Simulation summary

InAl5P4Sb2 [P3m1] by GGA-PBEsol => density of states within about 0.4 eV of the Fermi level 0.117 states/eV per atom, shear modulus (Hill average) 30.87 GPa, Young's modulus (Hill average) 80.41 GPa, elastic constant C11 112.1 GPa, elastic constant C12 44.62 GPa, elastic constant C13 41.01 GPa
Cs2RbP [Fm-3m, cubic] by GGA-PBEsol => mean electron mass 0.18 m_e
CdBaO2 [P3121, trigonal] by PBEsol+D3(BJ) => computed smallest direct gap 1.742 eV
K2RbBiF6 [R3], +3% biaxial strain in the (11-20) plane, other dimensions held by r²SCAN => lowest optical phonon at the zone centre (negative if imaginary) 73.19 cm⁻¹, mean electronic relative permittivity 2.056, long-wavelength refractive index (mean over directions) 1.434
KCsSb2SSe3 [P1, triclinic] by LDA => volume 33.3 Å³/atom
Ga2MnBaGe [P4/mmm, tetragonal], (100) in-plane biaxial strain of -1.2% by PBEsol+DMFT => largest lasting moment of a d shell in the paramagnet 0.318 μB, largest instantaneous moment of a d shell 1.970 μB, mass enhancement of the quasiparticles 1.249
Sr2Mg2SiGe [P4mm] by r²SCAN => lattice constant a 4.544 Å, lattice constant c 7.553 Å, density 3.456 g/cm³, mean distance to the nearest neighbour 2.979 Å
AlNiRuTi [F-43m, cubic] by LDA => lowest optical phonon at the zone centre (negative if imaginary) 199.2 cm⁻¹
ordered Ga0.5Al0.5N [P4/mmm, tetragonal], uniaxially strained by -3% along [100] by PET-MAD-S 1.6+D3(BJ) (machine-learned potential) => mean lattice thermal conductivity at 300 K 26.70 W/(m K), lattice thermal conductivity across the c axis at 300 K 28.64 W/(m K), lattice thermal conductivity along the c axis at 300 K 22.80 W/(m K), mean lattice thermal conductivity at 300 K with a single isotope of each element 26.97 W/(m K)
BaHSI [P63mc] by r2SCAN+D3(BJ)-ATM => energy of formation -1.61 eV/atom
Hf3SiO8 [Immm] by r²SCAN (remark: without LO-TO splitting) => top optical phonon 849 cm-1
CdK2Br3Cl [Cm, monoclinic] by PET-OMAD-S (machine-learned potential) => bulk modulus 16 GPa
Bi2MgO6 [P-31m, trigonal] by r²SCAN (remark: without LO-TO splitting) => top optical phonon 572 cm-1
Ba2SrNBi [P4/mmm, tetragonal] by PET-MAD-S 1.6+D3(BJ) (machine-learned potential) => energy of formation -1.06 eV/atom
CuMn2Ge [P4/mmm, tetragonal] by MACE-MPA-0 (machine-learned potential) => bulk modulus 128 GPa
Sr2Ca2Mg2AsP3 [Cm] by HISS => volume 25.2 Å³/atom
ZrInSi2 [P4/mmm], on the lattice of ZrInAl2 by r²SCAN => density of states within about 0.2 eV of the Fermi level 0.486 states/eV per atom, Drude plasma energy (mean over directions) 7.275 eV, Drude plasma energy (in the basal plane) 7.505 eV, Drude plasma energy (along c) 6.793 eV, resistivity times mean free path, ρλ (mean over directions) 8.880 10⁻¹⁶ Ω m², resistivity times mean free path, ρλ (in the basal plane) 8.401 10⁻¹⁶ Ω m²
Ti2Nb2CN3 [Pm, monoclinic], lattice fixed to that of Nb2W2CN3 by optB88-vdW => density of states within about 0.2 eV of the Fermi level 0.654 states/eV per atom, spin polarisation near the Fermi level 8.73 %, largest spin moment on one atom 0.286 μB
NiTiCaAs2 [I-4m2, tetragonal] by PET-OMat-S (machine-learned potential) => bulk modulus 67 GPa
Mg2Ca2PAsI2 [P2/m, monoclinic] by GGA-PBEsol => mean electron mass 0.28 m_e
Zn2CdMgS4 [R3m, rhombohedral], uniaxially strained by -3.6% along [11-20], zero transverse strain by GGA-PBEsol (remark: without LO-TO splitting) => top optical phonon 397 cm-1
Sn2PtSrSi [I4mm, tetragonal] by PET-OMat-S (machine-learned potential) => volume 23.9 Å³/atom
zinc-blende GaN, (110) in-plane biaxial strain of +2% by LAK => volume 12.2 Å³/atom; vs measured: unstrained GaN (P63mc): volume = 11.52 Å³/atom (diffraction)
TaWN2 [P3m1, trigonal], lattice fixed to that of WMoN2 by GGA-PBEsol => mean distance to the nearest neighbour 1.957 Å, mean distance from the Ta site to its 4 nearest neighbours 2.042 Å
Ga2CS [I-42d, tetragonal], (100) in-plane biaxial strain of -2.4% by r²SCAN => energy relative to the unstrained cell 11.52 meV/atom, mean in-plane stress, positive in tension -5.029 GPa
Zn4Mg2S3Te3 [P3m1, trigonal], lattice fixed to that of Cd2Zn4S3Te3 by r²SCAN => computed smallest direct gap 0.876 eV
AlCuHf2 [Amm2, orthorhombic] by HSE => density of states within about 0.2 eV of the Fermi level 0.683 states/eV per atom, mean Fermi velocity 4.065 10⁵ m/s
Ga4Te3Se [P3m1], +0.75% shear strain between [0001] and [11-20] by LDA => energy relative to the unstrained cell 0.050 meV/atom, shear stress 0.075 GPa
rock-salt PbTe, uniaxially strained by +2.25% along [110] by LDA => volume 33.0 Å³/atom; vs measured: unstrained PbTe (Fm-3m): volume = 33.90 Å³/atom (diffraction)
Mo3TiSi2 [Fmm2, orthorhombic] by HSE => volume 14.4 Å³/atom
PtZr2S6 [P-3m1, trigonal] by rVV10 => lowest optical phonon at the zone centre (negative if imaginary) 27.10 cm⁻¹
AlGa3P3As [Amm2, orthorhombic] by GFN1-xTB (tight binding) => volume 22.4 Å³/atom